First-principles data

With DSH, we obtain for ordered Cd₀.₆Zn₀.₄Te (space group Cm) a computed electronic band gap of 1.9 eV. In the lab, Cd0.6Zn0.4Te (alloy, F-43m) shows a band gap of 1.84 eV (film, 4.5 K, exciton photoluminescence plus binding energy). Calculations on LiCaLuF₆ (space group P3) with DFT (PBEsol) yield a frequency of the lowest Γ-point optical mode (negative values denote imaginary frequencies) of 135.5 cm^-1. Calculations on Ru₂CoNiAl₄ (space group P4mm) with PET-OMat-S (machine-learned potential) yield a mean atomic volume of 13 Å³ per atom. With DFT (r2SCAN), we obtain for PdAu₂ (space group Fmmm) a mean atomic volume of 17 Å³ per atom.